Computed values

ScLuTa2O8 (Imm2) | SevenNet-0 (machine-learned potential) (remark: without LO-TO splitting) | top zone-centre optical mode 787 cm⁻¹
ordered HgS0.5Se0.5 (P3m1), -0.75% (0001) biaxial strain | PET-OMat-S (machine-learned potential) (remark: without LO-TO splitting) | top zone-centre optical mode 226 cm⁻¹
ordered Ge0.75Si0.25 (P63mc) | PBEsol (remark: without LO-TO splitting) | top zone-centre optical mode 395 cm⁻¹
ordered PtSe0.5Te0.5, nanosheet | PBE (remark: without LO-TO splitting) | top zone-centre optical mode 175 cm⁻¹
ordered InP0.5Sb0.5 (P-4m2) | PBEsol (remark: without LO-TO splitting) | top zone-centre optical mode 277 cm⁻¹
Zr3Sn3N8 (R3) | PET-OMat-S (machine-learned potential) (remark: without LO-TO splitting) | top zone-centre optical mode 741 cm⁻¹
Ca2HfSnO6 (C2/m) | SevenNet-0+D3(BJ) (machine-learned potential) (remark: without LO-TO splitting) | top zone-centre optical mode 756 cm⁻¹
HgSb3 (Pm-3m) | PET-OMAD-S (machine-learned potential) (remark: without LO-TO splitting) | top zone-centre optical mode 97 cm⁻¹
cubic BaZrO3, input structure: Amm2 (No. 38) | PBE (remark: without LO-TO splitting) | top zone-centre optical mode 470 cm⁻¹ [experiment: highest zone-centre phonon = 520 cm⁻¹ (cubic perovskite, ceramic, IR spectroscopy)]
Sb2SeTe2, sheet | PBEsol (remark: without LO-TO splitting) | top zone-centre optical mode 186 cm⁻¹
SnCuO2, nanosheet | r2SCAN (remark: without LO-TO splitting) | top zone-centre optical mode 582 cm⁻¹
ordered In0.25Ga0.5Al0.25As (P-4m2) | GFN1-xTB (tight binding) (remark: without LO-TO splitting) | top zone-centre optical mode 329 cm⁻¹
TaOs2Al (Fm-3m), at the lattice parameters of VOs2Al | LDA (remark: without LO-TO splitting) | top zone-centre optical mode 370 cm⁻¹
MoSeTe (P-6m2) | rVV10 (remark: without LO-TO splitting) | top zone-centre optical mode 316 cm⁻¹
SnHgS2 (P4/mmm) | MACE-MPA-0 (machine-learned potential) (remark: without LO-TO splitting) | top zone-centre optical mode 158 cm⁻¹
HfTiN2 (P-6m2) | PET-OMat-S (machine-learned potential) (remark: without LO-TO splitting) | top zone-centre optical mode 569 cm⁻¹
ordered MgTe0.5S0.5 (P-4m2) | PBEsol (remark: without LO-TO splitting) | top zone-centre optical mode 305 cm⁻¹
ZnGeN2 (P21/c) | PBEsol (remark: without LO-TO splitting) | top zone-centre optical mode 765 cm⁻¹ [experiment: ZnGeN2 (Pna21): highest zone-centre phonon = 785.9 cm⁻¹ (single crystal, polarized micro-Raman)]
PbCdTe2 (P3m1) | PBEsol (remark: without LO-TO splitting) | top zone-centre optical mode 149 cm⁻¹
Mo2Ru2CAs3 (P3m1) | PET-MAD-S 1.6 (machine-learned potential) (remark: without LO-TO splitting) | top zone-centre optical mode 431 cm⁻¹
GeBi2Te4 (I-4m2) | GFN1-xTB (tight binding) (remark: without LO-TO splitting) | top zone-centre optical mode 148 cm⁻¹ [experiment: GeBi2Te4 (R-3m): highest zone-centre phonon = 152 cm⁻¹ (single crystal, 300 K, Raman scattering)]
Cd3BeS2Se2 (Cmm2) | PBEsol (remark: without LO-TO splitting) | top zone-centre optical mode 482 cm⁻¹
RbZn2AsS (I-4m2) | PBE+D3(BJ)+U (remark: without LO-TO splitting) | top zone-centre optical mode 352 cm⁻¹
PtS2 (P-3m1), -1.5% uniaxial strain along [11-20] | MACE-MPA-0+D3(BJ) (machine-learned potential) (remark: doubtful: it relaxed to a cell whose proportions differ from the given one's by over 8%; without LO-TO splitting) | top zone-centre optical mode 327 cm⁻¹ [experiment: PtS2 (P-3m1): highest zone-centre phonon = 343 cm⁻¹ (film, Raman)]